First-principles data

The (11-20) surface of Pb2SeTe [R-3m] (6.6 Å film) was studied in BLYP, where its EA equals 4.0 eV.

Within LDA, a N-on-O substitution (next to 2 Si and 1 Sn) in orthorhombic SnSi<sub>3</sub>O<sub>8</sub> [Cmmm, no. 65] (6.25% N) (remark: doubtful) is found to have a maximum spin magnetic moment on a single atom of 0.469 μ_B.

Within SevenNet-l3i5+D3(BJ) (machine-learned potential), BiSbSeTe2 [R3m] is found to have a bulk modulus K of 35 GPa.

Within GGA-PBE, a Ge-on-As substitution (site 1 of 3) in orthorhombic indium aluminum arsenide In<sub>2</sub>Al<sub>3</sub>As<sub>5</sub> [Imm2, no. 44] (20% Ge) is found to have a calculated energy gap between occupied and unoccupied states of 0.000 eV.

Within GGA-PBEsol, rhombohedral molybdenum cobalt nickel silicide MoCoNiSi<sub>3</sub>(11-20) surface [R3m, no. 160] (3.8 Å film) is found to have a surface energy per unit area of 1.9 J m-2.

A neutral Ge vacancy (site 2 of 3) in monoclinic Ge<sub>3</sub>Si<sub>3</sub>N<sub>8</sub> [Pm, no. 6] (28-atom cell) was studied in HSEsol, where its calculated max. energy gap near E<sub>F</sub> equals 2.267 eV, its calculated energy gap between occupied and unoccupied states equals 0.784 eV, its net spin magnetic moment per cell equals 4 μ_B and its maximum spin magnetic moment on a single atom equals 0.730 μ_B.

Within WC, a Ga-on-Sn substitution in kesterite SnZnCu<sub>2</sub>S<sub>4</sub> (1 in 4) (remark: doubtful: it includes the strain energy of another functional's geometry) is found to have a substitution energy of -0.6 eV.

Within GGA-PBE, orthorhombic tungsten molybdenum silicide WMo<sub>2</sub>Si<sub>6</sub>(010) surface [Immm, no. 71] (7.8 Å film) is found to have a DOS within ~0.2 eV of E<sub>F</sub> of 0.505 states/eV per atom.

A sheet of monoclinic Ge<sub>2</sub>Sb<sub>4</sub>Se<sub>3</sub>Te<sub>5</sub> [Cm, no. 8] (1 layer) was studied in rev-vdW-DF2 (remark: doubtful: the gap is so narrow that the bands may be inverted), where its conduction-band effective mass equals 0.11 mₑ.

ε-FeSi-type NiSi(001) surface (6.8 Å film) was studied in GGA-PBE, where its surface energy per unit area equals 0.9 J m-2.

Within AM05, monoclinic Ti<sub>2</sub>CSi(100) surface [P2<sub>1</sub>/m, no. 11] (4.7 Å film) is found to have a workfunction of 4.2 eV.

orthorhombic Au-Ga compound AuGa(100) surface [Pnma, no. 62] (15.5 Å film) was studied in GGA-PBEsol (remark: doubtful: it includes the strain energy of another functional's geometry), where its surface energy per unit area equals 1.1 J m-2.

cristobalite-type BAsO4 [I-4] was studied in PBE0@PBE, where its calculated max. energy gap near E<sub>F</sub> equals 7.557 eV and its calculated energy gap between occupied and unoccupied states equals 7.557 eV.

monoclinic potassium silver gold antimonide K<sub>4</sub>AgAuSb<sub>2</sub> [C2/m, no. 12] was studied in GGA-PBE, where its harmonic mean of the directional hole effective masses equals 1.214 mₑ, its Voigt–Reuss–Hill shear modulus equals 8.48 GPa, its Hill-averaged Young's modulus equals 21.86 GPa, its maximum phonon frequency at Γ (simulation cell) equals 179.0 cm-1, its ΔH<sub>mix</sub> relative to K<sub>2</sub>AuSb (Cmcm) and K<sub>2</sub>AgSb (Cmcm) equals -0.979 meV/atom and its Voigt-Reuss-Hill Poisson ratio ν<sub>VRH</sub> equals 0.288.

Ge7C [P-43m] was studied in LDA, where its DOS within ~0.4 eV of E<sub>F</sub> equals 0.082 states/eV per atom, its Voigt–Reuss–Hill shear modulus equals 60.92 GPa, its Hill-averaged Young's modulus equals 148.8 GPa, its maximum phonon frequency at Γ (simulation cell) equals 509.2 cm-1, its enthalpy of mixing ΔH<sub>mix</sub> with respect to pure Fd-3m carbon and Fd-3m germanium equals 313.7 meV/atom and its Voigt-Reuss-Hill Poisson ratio ν<sub>VRH</sub> equals 0.221.

As measured, MoO3 (Pnma) has a volume of 12.69 Å³/atom (diffraction). cubic molybdenum oxide MoO<sub>3</sub> [Pm-3m, no. 221] was studied in GGA-PBEsol, where its volume per atom equals 14 Å³ per atom.

ilmenite TiNiO<sub>3</sub> was studied in GGA-PBE, where its calculated band gap equals 1.0 eV.

W substituting for Hf in HfTi2N3 [P-3m1] (1 in 4) was studied in GGA-PBEsol, where its DOS within ~0.4 eV of E<sub>F</sub> equals 0.395 states/eV per atom.

Within GGA-PBE, PbGeTi2O6 [I4mm] is found to have a formation energy of -2.3 eV atom⁻¹.

A Ga-on-Si substitution in rhombohedral SnMg<sub>2</sub>SiO<sub>6</sub> [R3, no. 146] (1 in 4) was studied in GGA-PBEsol, where its cell parameter a equals 5.074 Å, its c-axis length equals 13.76 Å, its doped-site bond distance d<sub>avg</sub>, averaged over the 6 nearest neighbours equals 1.996 Å and its lattice volume change on a per-atom basis equals 2.230 %.

tetragonal Ca-Mn-Bi compound CaMnBi<sub>2</sub>(100) surface [P4/nmm, no. 129] (6.8 Å film) was studied in r²SCAN (remark: not the ground state), where its magnetization M equals 0.8 μB/atom.

Within r²SCAN, trigonal Ga<sub>2</sub>TeSe [P3m1, no. 156] is found to have a conduction-band effective mass of 0.12 mₑ.

Within GGA-PBE, a (10-10) film of palladium chromium antimonide PdCrSb<sub>2</sub> (about 7 Å thick) is found to have a workfunction of 4.7 eV.

Within HSE06@PBE, a (110) film of zinc selenide ZnSe (about 12 Å thick, with S for the outermost Se) is found to have an E<sub>vac</sub> − E<sub>VBM</sub> of 6.4 eV.